First-principles data

formula, space group, system, measured, functional, volume [Å³/atom]
Ga2InAsSb2, I-4m2, -, -, GGA-PBEsol, 22.9
cubic strontium titanium oxide, Pm3̄m, -, volume 11.91 Å³/atom (diffraction), PBE+U, 12.4
IGZO, R3m, -1% [112̄0] uniaxial strain, -, AM05, 11.9
HgSe₄Zn₃, Pm, (010) plane strained biaxially by -0.5%, -, Stillinger-Weber (force field), 23.9
NbReS₂Te₂, P6̄m2, at 1 gigapascals, -, PBE+D3(BJ), 20.6
Cl₅F₃Sr₄, P4̄3m, -, -, PET-MAD-S 1.6 (machine-learned potential), 24.3
Cu₂S₃SeSnZn, P1, "P1 ordered phase, 50% dissimilar pairs", -, SevenNet-l3i5+D3(BJ) (machine-learned potential), 20.3
MgZn4SeTe4, Imm2, -, -, GGA-PBE, 29.2
orthorhombic zinc silicon nitride, -, (010) plane strained biaxially by +1.6%, -, MACE-MPA-0 (machine-learned potential), 10.9
MoS₈Ta₂W, P3m1, at 3 gigapascals, -, PBE+D3(BJ), 17.2
SnGe4Si7, Cm, +1.5% uniaxial strain along [010], -, PET-MAD-S 1.6 (machine-learned potential), 22.2
cubic Laves phase CaPd₂, -, -, -, PET-OMat-S (machine-learned potential), 19.3
MoTi, Cmmm, -, -, GGA-PBE, 15.9
yttrium niobate, P2₁/c, +2.4% [001] uniaxial strain, unstrained YNbO4 (C2/c): volume 12.22 Å³/atom (diffraction), PET-OMAD-S (machine-learned potential), 13.1
Hg4S3Te, I-42m, +2.4% biaxial strain in the (001) plane, -, GGA-PBE, 30.0
In₂N₄ScY, R3̄m, "R3̄m ordered phase, 0% dissimilar pairs", -, PET-MAD-S 1.6 (machine-learned potential), 12.7